First-principles data

compound  symmetry  case  theory  remark  calculated E_gap [eV]  lab value
InGa2Al3P6 (indium gallium aluminum phosphide)  R3, rhombohedral  -  mBJ  -  2.34  -
ZrTi2SnS8 (zirconium titanium tin sulfide)  C2/m, monoclinic  shear strain of +3% between the [010] and [001] directions  r²SCAN  -  0.00  -
Mo4MnGaSe8 (molybdenum manganese gallium selenide)  F-43m, cubic  (111) plane strained biaxially by -3%, remaining dimensions unchanged  PBEsol  -  0.00  -
ordered KLi2Sb0.5As0.5  Pmm2, orthorhombic  (001) plane strained biaxially by +0.75%  HSE06  -  1.32  -
YAlCO  P63mc  -  ωB97X  -  6.78  -
PbSnZnSe3 (lead tin zinc selenide)  P3m1, trigonal  -  B3LYP  -  1.66  -
intermetallic NbMo4Co  F-43m, cubic  -  r²SCAN  not the ground state  0.00  -
CuSiO3  Pmma, orthorhombic  (001) plane strained biaxially by -1.6%  r2SCAN+D3(BJ)  not the ground state  1.29  unstrained CuSiO3 (dehydrated dioptase, R-3): band gap 3.52 eV (powder, 300 K, UV-VIS reflectance)
BaCaZnS3 (barium calcium zinc sulfide)  Cmcm, orthorhombic  -  HSE12s  -  3.17  -
Ge2HgS2Te  P-3m1, trigonal  at 4.5 gigapascals  HSE06  doubtful  0.24  -
AsOF  P21  +1% biaxial strain in the (010) plane  HSE06+D3(BJ)  -  5.11  -
AgSbO  Pnma  -  PBEsol  -  0.00  -
intermetallic Co2NiRuAl4  Pmm2, orthorhombic  -  HISS  -  0.00  -
Ba3HfZr2As6  C2/m  on the lattice of Ba3HfZr2P6  HISS  -  0.00  -
Hf4Zn2Ga5  P2/m  -  HISS  -  0.00  -
Na2CaHfTe4  P2/m  -  DD-PBE0  -  0.96  -